[vdW-DF3-opt2] LiH (lithium hydride) [Fm3̄m]: volume per atom = 7.9 A^3/atom [observed: volume 8.16 Å³/atom (diffraction)]